formula, space group, case, experimental value, theory, remark, result
Al3CoRu2, P4/mmm, "(101) surface, 8.4 Å thick layer", -, mTASK, "doubtful: the cells may be in different spin or electronic states, so their differences needn't come from the stated change", density of states within about 0.2 eV of the Fermi energy 0.499 states/eV per atom
Sr4Ni2Pt6Si7Ge, I-42m, -, -, MACE-MPA-0 (machine-learned potential), -, heat of formation -0.8 eV/atom
CV2, P-3m1, "Mg on the vanadium site, 1 out of 18", -, PET-OMat-S (machine-learned potential), -, ΔE_sub 2.3 eV
Bi4Ca2Ga, I4/mmm, "neutral Bi-site vacancy, 28-atom simulation cell, with respect to the elemental phases", -, MS0, doubtful: it includes the strain energy of another functional's geometry, formation enthalpy 0.9 eV
KEuPdO3, C2/m, "(100) surface, 18.9 Å film", -, HISS, doubtful: it includes the strain energy of another functional's geometry, surface energy γ 0.7 J/m2
Cd3HgMg2Te6, P-4m2, "neutral Mg self-interstitial, calculated in a cell of 24 atoms", -, LDA, -, computed occupied-unoccupied gap 0.000 eV
Y4ScGa3C4O4, Pm, -, -, HSE06, -, computed band gap Eg 1.3 eV
Cd4ZnO5, R3m, "(11-20) surface, 7.0 Å film", -, vdW-DF-C09, -, conduction band minimum below the vacuum level 4.9 eV
Na4S3SeSr2, Cm, -, -, SevenNet-0 (machine-learned potential), -, Voigt–Reuss–Hill shear modulus 18.10 GPa; Young's modulus (Voigt–Reuss–Hill average) 46.09 GPa; Γ-point frequency of the computational cell's topmost phonon branch 218.7 cm-1; formation energy referenced to the P-3m1 phases of SrNa2S2 and SrNa2Se2 3.021 meV/atom; VRH Poisson's ratio 0.274; polycrystalline longitudinal sound velocity 4.527 km/s
AsBiSe2Te, C2/m, -, -, rev-vdW-DF2, -, a-axis lattice constant 7.067 angstrom; b-axis lattice constant 4.080 angstrom; c 19.22 angstrom; mass per unit volume 6.879 g/cm^3; avg. NN distance rNN 2.825 angstrom; average distance from Te to its 6 nearest neighbors 3.118 angstrom
Sr2MgRhO6, R-3, "S substituting for O, 1 in 18", -, r2SCAN, not the ground state, density of states within about 0.4 eV of the Fermi energy 0.251 states/eV per atom; electron spin polarization in an energy window around EF -53.90 %; total magnetic moment per cell 9 Bohr magnetons; maximum local spin moment 1.303 Bohr magnetons
AsNbPTa, Cm, -, -, r2SCAN, -, mass per unit volume 9.466 g/cm^3; avg. NN distance rNN 2.557 angstrom; a-axis lattice constant 12.08 angstrom; b-axis lattice constant 3.386 angstrom; c 6.795 angstrom; angle between the a and c axes of the conventional cell 106.5 °
CdCo8Si6Zn, R3, -, -, PET-OMat-S (machine-learned potential), -, heat of formation -0.3 eV/atom
wurtzite MnTe, -, "(11-20) surface, 4.4 Å thick layer", -, HSE06, not the ground state, maximum local spin moment 4.551 Bohr magnetons
O2SrZn, Pnma, -, "O2SrZn (Pnma): band gap 3.95 eV (nanostructure, optical absorption edge)", DD-r²SCANH, -, computed band gap Eg 4.8 eV
ZrTiAs, I4/mmm, -, -, PET-OMAD-S (machine-learned potential), -, average volume per atom 17 Å3/atom
AgAlS2, P3m1, "Cr on the Ag site, 1 out of 9", -, HSE06, doubtful: it includes the strain energy of another functional's geometry, ΔE_sub -0.2 eV
Al7P3As4, R3m, "neutral P vacancy (site 1 of 3), 56-atom cell, from the pure elements", -, PBEsol, -, formation enthalpy 3.8 eV
Na2O13Ti6, C2/m, "neutral O-site vacancy (site 1 of 7), 42-atom simulation cell, with respect to the elemental phases", -, r2SCAN, doubtful, formation enthalpy 6.1 eV
AuSn3, C2, "neutral Sn-site vacancy (14-fold site), Sn-rich case, periodic cell with 32 atoms", -, optPBE-vdW, doubtful: it includes the strain energy of another functional's geometry, formation enthalpy 0.1 eV
CsPtF6, R-3m, "(11-20) surface, 12.0 Å film", -, BLYP, -, work function Φ 7.5 eV
cubic AsB, -, "Ni on the B site, 1 out of 27", -, r2SCAN, -, a-axis lattice constant 4.803 angstrom; average distance from the dopant site to its 4 nearest neighbors 2.199 angstrom; atomic volume change ΔΩ/Ω0 1.203 %
MgSc2Sn, P4/mmm, "neutral Sn-site vacancy, calculated in a cell of 32 atoms", -, PBEsol, -, density of states within about 0.4 eV of the Fermi energy 1.039 states/eV per atom
AlNbO4, P2, -, -, PBEsol, -, bulk elastic modulus 6 GPa